| Compound | Space group | System | Functional | Remark | Result | measured |
|---|---|---|---|---|---|---|
| AlGa2InN3P | Pm | ε_biax = -2% in the (001) plane | LDA | doubtful: the gap is so narrow that the bands may be crossed or inverted | calculated direct gap Eg,dir 0.357 eV | - |
| Fe2Ni | C2/m | +1% biaxial strain in the (001) plane | PBEsol | - | volume per atom 10.9 A^3/atom | - |
| CaIPSr | Pmm2 | - | LDA | - | calculated bandgap 0.57 eV | - |
| cubic Laves phase Au2Na | - | constrained to the Au2Bi lattice | PBE | - | average nearest-neighbour interatomic distance 3.022 Å; average of the 16 shortest interatomic distances from the Na site 3.388 Å | - |
| TiTa6 | R-3 | +0.75% biaxial strain in the (0001) plane | PBEsol | - | relative change in the (0001) interplanar spacing -0.840 % | - |
| BaBiFeO6Sr | F-43m | - | PBE | not the ground state; doubtful | near-Fermi-level density of states (DOS, window half-width ≈ 0.2 eV) 0.070 states/eV per atom; electron spin polarization in an energy window around EF -70.63 % | - |
| hafnium zirconium nitride (HfZr2N3) | P-3m1 | ε_biax = +2% in the (0001) plane | revPBE | - | near-Fermi-level density of states (DOS, window half-width ≈ 0.4 eV) 0.332 states/eV per atom | - |
| orthorhombic barium orthosilicate | Pnma | at p = 2 GPa | PBEsol | - | lattice constant a 7.453 Å; lattice parameter b 5.716 Å; c-axis lattice parameter 10.11 Å; mass per unit volume 5.653 g/cm^3; average nearest-neighbour interatomic distance 1.926 Å; minimum first-shell distance around Ba 2.624 Å | Ba2SiO4 (Pnma): a = 7.507, b = 5.811, c = 10.22 Å (powder XRD, on the paper's own axes); Ba2SiO4 (Pnma) at ambient pressure: density = 5.48 g/cm³ (Eu2+-activated phosphor) |